KNiO2 (potassium nickel oxide) [Pna2_1, No. 33] / r2SCAN+U / maximum local magnetic moment 1.80 Bohr magnetons / saturation magnetization 0.00 T / energetic preference for ferromagnetism over the lowest-lying alternative ordering -186.1 meV per magnetic atom
Y4Mn3I (yttrium manganese iodide) [I4/mmm, No. 139] / PBE / net magnetization 0.00 μ_B/atom
CuInGeSe4 [I-4, No. 82] / HSE06+D3 / volume per atom 24.3 Å³ per atom
Rb2Fe(SO4)F2 [P-1, No. 2] / r2SCAN+U / volume per atom 18.2 Å³ per atom
cubic Lu2Ge2O7 / PBEsol / volume per atom 10.8 Å³ per atom; vs observed: Lu2Ge2O7 (P41212): volume 12.57 Å³/atom (diffraction)
intermetallic KBi [P2_1/c, No. 14] / HSE06 / calculated direct gap E_g^dir 0.85 eV
B2 YbIr / PBE / volume per atom 19.4 Å³ per atom; vs observed: volume 18.73 Å³/atom (diffraction)
YSF [P63/mmc] / r2SCAN+D3 / volume per atom 19.6 Å³ per atom; vs observed: volume 19.88 Å³/atom (diffraction)
LiMgNi2B2 (lithium magnesium nickel boride) [P6_222, No. 180], treated as non-magnetic / r2SCAN / mass per unit volume 4.66 g/cm^3 / cohesive energy per atom 4.42 eV atom⁻¹ / Fermi-level density of states 0.303 per eV per atom
vacancy-ordered double perovskite Cs2ZrBr6 [Fm-3m, No. 225] / rev-vdW-DF2 / net magnetization 0.00 μ_B/atom
Li5BiO4 (lithium bismuth oxide) [P2_1/m, No. 11] / r2SCAN / calculated direct gap E_g^dir 1.30 eV
Li2Ba4Bi3 [I4/mmm] / r2SCAN / maximum local magnetic moment 0.07 Bohr magnetons / saturation magnetization 0.01 T / absolute value of the spin polarization at E_F 3 %
Sr4Ni2Cr2O11 (strontium nickel chromium oxide) [C2/m, No. 12] / r2SCAN / mass per unit volume 5.05 g/cm^3 / energy relative to competing phases 37 meV atom⁻¹ / cohesive energy per atom 5.26 eV atom⁻¹
corundum-type V2O3 / PBE / mass per unit volume 5.07 g/cm^3 / energy relative to competing phases -25 meV atom⁻¹ / cohesive energy per atom 6.30 eV atom⁻¹ / Fermi-level density of states 0.69 per eV per atom; vs observed: density 4.87 g/cm³ (293 K), cohesive energy 6.2 eV per atom (heat of atomization of crystalline solid)
MnInCl3 (manganese indium chloride) [R-3, No. 148] / r2SCAN / r²SCAN-calculated μ_0M_s 0.00 T
PrNiGe [I41md] / PBE / volume per atom 20.8 Å³ per atom